Simulation summary

Within hybrid DFT (HSE06), Cs<sub>2</sub>CdCrS<sub>4</sub> [Fddd] is found to have a calculated band gap of 2.38 eV.
Cs2ReClF6 [C2/m] was studied in DFT (r2SCAN), where its calculated band gap equals 0.47 eV.
Cu<sub>4</sub>Zn<sub>5</sub>Ga [C2/m] was studied in DFT (r2SCAN), where its calculated band gap equals 0.00 eV.
LiAuP<sub>2</sub> [Cc] was studied in hybrid DFT (HSE06), where its calculated band gap equals 0.66 eV.
LiAm<sub>5</sub>Se<sub>8</sub> [I-4] was studied in DFT (r2SCAN), where its calculated band gap equals 0.00 eV.
Within r2SCAN+rVV10, ErTmAg<sub>2</sub>S<sub>4</sub> [P2/m] (remark: 4f levels left out) is found to have a calculated band gap of 2.36 eV.
Within hybrid DFT (HSE06), Sr2OTe [Cmcm] is found to have a calculated band gap of 2.40 eV.
HoNbO4 [C2/c] was studied in hybrid DFT (HSE06) (remark: 4f levels left out), where its calculated band gap equals 5.23 eV. Experimentally, HoNbO4 (C2/c) has a band gap of 4.9 eV (monoclinic fergusonite, powder, 300 K, diffuse reflectance).
Ce<sub>2</sub>TiO<sub>5</sub> [Pnma] was studied in r2SCAN+U, where its calculated band gap equals 1.04 eV.
Within hybrid DFT (HSE06), K<sub>4</sub>U<sub>3</sub>TiS<sub>8</sub> [R-3m] is found to have a calculated band gap of 0.00 eV.
Within hybrid DFT (HSE06), TlNiAsBr<sub>6</sub> [P312] is found to have a calculated band gap of 2.84 eV.
Rb<sub>2</sub>TlMn<sub>2</sub>Cl<sub>7</sub> [I4/mmm] was studied in r2SCAN+U+rVV10, where its calculated band gap equals 4.64 eV.
Fr<sub>2</sub>PtSb [Amm2] was studied in r2SCAN+rVV10, where its calculated band gap equals 0.00 eV.
InGeTe<sub>3</sub> [P2<sub>1</sub>/m] was studied in r2SCAN+rVV10, where its calculated band gap equals 0.00 eV.
Within hybrid DFT (HSE06), MnPaPu<sub>2</sub>O<sub>8</sub> [P-1] is found to have a calculated band gap of 2.72 eV.
GdIrBr<sub>6</sub> [C2] was studied in hybrid DFT (HSE06), where its calculated band gap equals 3.04 eV.
Within GW (G0W0 from r2SCAN), magnesium thiochromite [Fd-3m] is found to have a calculated band gap of 2.54 eV.
Li<sub>5</sub>Mg<sub>2</sub>Ag<sub>5</sub> [C2/m] was studied in DFT (r2SCAN), where its calculated band gap equals 0.00 eV.
MgSc<sub>2</sub>S<sub>3</sub> [P-3m1] was studied in DFT (r2SCAN), where its calculated band gap equals 0.00 eV.
Within GW (G0W0 from r2SCAN), MgNiO<sub>3</sub> [R-3] is found to have a calculated band gap of 2.53 eV.
MgMo2O2(PO4)2 [P1] was studied in hybrid DFT (HSE06), where its calculated band gap equals 1.97 eV.
Within hybrid DFT (HSE06), K<sub>2</sub>GeO<sub>2</sub> [P-1] is found to have a calculated band gap of 2.71 eV.
Within hybrid DFT (HSE06), Rb<sub>2</sub>Na<sub>2</sub>ThS<sub>4</sub> [C2/m] is found to have a calculated band gap of 3.58 eV.
Within hybrid DFT (HSE06), C<sub>13</sub>H<sub>9</sub>F<sub>2</sub>NO [P-1] is found to have a calculated band gap of 4.09 eV.
K2BP2O8 [I-42d] was studied in hybrid DFT (HSE06), where its calculated band gap equals 0.00 eV.
Within DFT (r2SCAN), Fe<sub>5</sub>CoPt<sub>2</sub> [I4/mmm] is found to have a calculated band gap of 0.00 eV.
Within hybrid DFT (HSE06), Na<sub>3</sub>NbF<sub>7</sub> [Cm] is found to have a calculated band gap of 2.23 eV.
Within DFT (r2SCAN), HfTi<sub>2</sub>As<sub>2</sub> [P4/mbm] is found to have a calculated band gap of 0.00 eV.
Zr<sub>2</sub>Se<sub>3</sub> [Cc] was studied in DFT (r2SCAN), where its calculated band gap equals 0.00 eV.
Within hybrid DFT (HSE06), Cs2PbNiBr6 [Fm-3m] is found to have a calculated band gap of 2.70 eV.
Tl3BeCl5 [I4/mcm] was studied in hybrid DFT (HSE06), where its calculated band gap equals 4.45 eV.
Within DFT (r2SCAN), Sr6ZnTc2O12 [C2/m, No. 12] is found to have a calculated band gap of 0.34 eV.